Crystal  Symmetry  System  Theory  Remark  Result  experiment
MAX-phase Ti$_{2}$CGe  -  -  PET-OMat-S (machine-learned potential)  -  volume 13.4 Å³ per atom  -
zinc-blende cadmium selenide  -  -  DFT (r2SCAN)  -  volume 28.7 Å³ per atom  CdSe (P63mc): volume 28.05 Å³/atom (diffraction)
C15 TaV2  Fd-3m  -  DFT-PBEsol  -  density of states within about 0.2 eV of the Fermi level 1.304 states/eV per atom; Drude plasma energy (mean over directions) 3.447 eV; resistivity times mean free path, ρλ (mean over directions) 8.768 10⁻¹⁶ Ω m²  -
marcasite-type ruthenium diphosphide  -  -  GW (G₀W₀@PBEsol)  -  calculated band gap 0.69 eV  optical gap 0.8 eV (298 K)
L12 Pt$_{3}$Sn  Pm$\bar{3}$m  -  DFT (r2SCAN)  -  density of states within about 0.2 eV of the Fermi level 0.286 states/eV per atom; mean Fermi velocity 3.237 10⁵ m/s  -
Cd$_{2}$ZnS$_{2}$Se  I$\bar{4}$m2  -  PET-MAD-S 1.6 (machine-learned potential)  -  energy of formation -0.84 eV per atom  -
wurtzite boron phosphide  -  at a pressure of 8 GPa  DFT-PBEsol  -  lattice constant a 3.133 Å; lattice constant c 5.201 Å; density 3.138 g/cm³; mean distance to the nearest neighbour 1.924 Å; shortest distance from P to its first shell of neighbours 1.924 Å; longest distance from P to its first shell of neighbours 1.944 Å  BP (cubic, F-43m) at ambient pressure: density 2.97 g/cm³
InAl$_{2}$As$_{3}$  P3m1  -  HSE06@PBE  -  calculated smallest direct gap 1.579 eV  -
RuW$_{2}$MoC$_{4}$  Pmm2  -  DFT-PBEsol  -  volume 10.1 Å³ per atom  -
ZrTaGe2  R-3m  -  DFT-PBEsol  -  lowest optical phonon at the zone centre (negative if imaginary) 128.8 cm⁻¹; resistivity from phonons at 300 K (in the basal plane) 46.00 μΩ cm; resistivity from phonons at 300 K (along c) 45.85 μΩ cm; electron-phonon coupling constant λ 0.676; electrons' mean free path at 300 K 3.454 nm  -
w-boron nitride  P6$_{3}$mc  -  WC  -  hole mass (harmonic mean over directions) 0.700 m_e  -
beta-brass (CuZn)  -  under biaxial strain of -1% in the (111) plane  DFT-PBEsol  -  density of states within about 0.2 eV of the Fermi level 0.242 states/eV per atom; mean Fermi velocity 13.41 10⁵ m/s; Drude plasma energy (mean over directions) 9.775 eV; Drude plasma energy (in the basal plane) 9.789 eV; Drude plasma energy (along c) 9.746 eV; resistivity times mean free path, ρλ (mean over directions) 7.001 10⁻¹⁶ Ω m²  -
LiIn  Pm-3m  -  DFT (r2SCAN)  doubtful  mean Fermi velocity 12.95 10⁵ m/s  -
Al4AsSb3  P-4m2  -  DFT (LDA)  -  mean electron mass 0.15 electron masses  -
K  Im-3m  -  DFT-PBEsol  -  density 0.918 g/cm³  density 862 kg/m³ (293 K)
cristobalite-type boron phosphate  -  at a pressure of 3 GPa  PET-OMat-S (machine-learned potential)  -  mean lattice thermal conductivity at 300 K 57.07 W/(m K); lattice thermal conductivity across the c axis at 300 K 59.44 W/(m K); lattice thermal conductivity along the c axis at 300 K 52.33 W/(m K); mean lattice thermal conductivity at 300 K with a single isotope of each element 57.38 W/(m K)  -
InAs (indium arsenide)  -  at a pressure of 1.5 GPa  hybrid DFT (HSE06)  -  calculated smallest direct gap 0.370 eV  InAs (F-43m) at ambient pressure: band gap 0.35 eV (298 K)
B2 ScCd  Pm-3m  -  DFT (LDA)  -  volume 20.4 Å³ per atom  -
SnGeSi$_{4}$  I$\bar{4}$m2  -  DFT-PBEsol  -  lattice constant a 3.989 Å; lattice constant c 17.01 Å; density 3.725 g/cm³; mean distance to the nearest neighbour 2.413 Å; shortest distance from Sn to its first shell of neighbours 2.550 Å; longest distance from Sn to its first shell of neighbours 2.550 Å  -
rock-salt yttrium monoselenide  Fm$\bar{3}$m  -  DFT-PBE  -  density of states within about 0.2 eV of the Fermi level 0.516 states/eV per atom; mean Fermi velocity 8.148 10⁵ m/s; shear modulus (Hill average) 31.78 GPa; Young's modulus (Hill average) 84.12 GPa; elastic constant C11 195.9 GPa; elastic constant C12 21.13 GPa  -
rock-salt tin telluride  -  -  PET-OMAD-S (machine-learned potential)  -  bulk modulus 44 GPa  bulk modulus 42 GPa (NaCl type, mean cation polyhedral modulus, equals crystal's by symmetry)
α-beryllium sulfate  -  under biaxial strain of +1% in the (001) plane  DFT (LDA)  -  volume 11.4 Å³ per atom  unstrained BeSO4 (I-4): volume 11.59 Å³/atom (diffraction)
NaZnSb  P4/nmm  -  DFT (LDA)  -  density of states within about 0.2 eV of the Fermi level 0.083 states/eV per atom  -
TiNbMo$_{2}$  Fm$\bar{3}$m  -  DFT-PBEsol  -  bulk modulus 207 GPa  -